Calculated properties

When orthorhombic Rh5Ru (Cmmm) is calculated with r2SCAN, the total magnetic moment per atom is 0.00 μ_B/atom.

We ran r²SCAN+rVV10 on CsTl4Bi2 (Pnnm) and found that its elastic shear modulus is 6 GPa and its Young's modulus E is 16 GPa.

We ran r2SCAN on tetragonal Cu3Li(1 1 2) (I4/mmm) and found that its r2SCAN E_ads(H2O, molecular) is -0.65 eV.

When triclinic Ti11Li4O24 (P1) is calculated with the study of doping limits (r²SCAN, against HSE06's band edges), the n-type dopability limit below the conduction-band minimum (CBM) is 0.35 eV and the p-type pinning energy relative to the VBM is 2.81 eV.

When monoclinic Zn11Mg12SiSe24 (Pm) is calculated with HSEsol, the total magnetic moment per atom is 0.00 μ_B/atom.

We ran r²SCAN+rVV10 on monoclinic GaCuTeS (Cc) and found that its atomic volume is 22.3 Å³ per atom.

We ran r2SCAN on orthorhombic Pd4SiAs(1 0 2) (Pnma) and found that its specific surface energy is 1.23 J m-2.

When inverse spinel In2MgO4 (Imma) is calculated with HSE06, the calculated smallest valence-to-conduction band separation at the same k-point is 2.97 eV.

We ran r²SCAN+rVV10 on Heusler AlNbRu2(2 1 1) and found that its specific surface energy is 3.46 J m-2.

When the (110) surface of BeCdSi2As4 (I-4) is calculated with r2SCAN, the specific surface energy is 0.75 J m-2.

When tetragonal MnHg4Te4S (I-4) is calculated with r²SCAN+rVV10, the bulk modulus K is 46 GPa.

When chalcopyrite SnBeAs2 is calculated with r2SCAN, the electronic part of the relative permittivity at the r²SCAN level is 11.46.

When Pu6HfO12 (R-3) is calculated with r2SCAN, the calculated density is 10.93 g/cm3, the signed distance to the hull of all other phases (positive above) is -4 meV atom⁻¹, the energy of cohesion is 6.73 eV atom⁻¹ and the density of states at the Fermi energy is 0.90 per eV per atom.

We ran r2SCAN on ZnWO4 (P2/c) and found that its electronic part of the relative permittivity at the r²SCAN level is 4.90.

When a hydrogen interstitial in hexagonal ZnPdY (P-62m) is calculated with r2SCAN, the binding energy (BE) of one additional H atom is 0.32 eV, the relaxation volume of one H interstitial is 3.7 Å³ and the ΔM_tot of the cell on adding one H atom is 0.00 μ_B.

We ran r²SCAN+rVV10 on orthorhombic SnHfS3 (Pnma) and found that its atomic volume is 23.7 Å³ per atom. When it is measured, the volume is 23.42 Å³/atom (diffraction).

We ran r2SCAN on rhombohedral SnNb2CP6O24(01-12) (R3) (remark: may be polar) and found that its specific surface energy is 0.89 J m-2.

When orthorhombic Zn5Ag5Ca2 (Pmmm) is calculated with r2SCAN, the elastic shear modulus is 30 GPa and the Young's modulus E is 80 GPa.

We ran r²SCANh on tetragonal Zn16Hg7Mg8PbS32 (P-42m) and found that its calculated band gap including spin-orbit coupling is 1.88 eV, its calculated density is 4.58 g/cm3 and its signed distance to the hull of all other phases (positive above) is 46 meV atom⁻¹.

When rhombohedral CuGeAsS (R3m) is calculated with r²SCANh, the total magnetic moment per atom is 0.00 μ_B/atom.

When rhombohedral GaZnSbTe (R3m) is calculated with HSE06, the calculated band gap is 1.30 eV.

When hexagonal ScAuO2 (P63/mmc) is calculated with r²SCAN+rVV10, the atomic volume is 13.6 Å³ per atom.

We ran r2SCAN on the (012) surface of TaNiP (Pnma) (no spin) and found that its specific surface energy is 1.99 J m-2.

When monoclinic W2Mn3Ni3Li4O16(0 1 0) (Cm) is calculated with r2SCAN, the H2O adsorption energy with the functional used in this calculation is -0.83 eV, the NH3 adsorption energy with the functional used in this calculation is -1.17 eV and the E_ads(H2O) − E_ads(NH3) with this run's functional is 0.34 eV.